Calculated properties

[rVV10] Sr₂AgP (R3̄m, No. 166): volume = 32.9 Å³ per atom
[DFT-r2SCAN] BaMgAu2Zn2 (C2/m): volume = 22.5 Å³ per atom
[EAM (force field)] TiTaMo₂ (Pmmm, No. 47): volume = 16.6 Å³ per atom
[DFT-HSE06] chalcopyrite zinc germanium arsenide, external pressure of 2 GPa: volume = 22.2 Å³ per atom; vs measured: ZnGeAs2 (I-42d) at ambient pressure: volume 22.40 Å³/atom (diffraction)
[DFT-r2SCAN] LaAlIn2O6 (R-3): volume = 13.9 Å³ per atom
[optB88-vdW] alpha-tantalum hemicarbide: volume = 13.9 Å³ per atom; vs measured: volume 13.77 Å³/atom (293 K, diffraction)
[Hartree-Fock] gamma-Ge3N4 (Fd-3m), +1% uniaxial strain along [001]: volume = 9.7 Å³ per atom
[rVV10] tungsten dichloride dioxide (Pmc2₁, No. 26), under biaxial strain of -3% in the (100) plane: volume = 22.8 Å³ per atom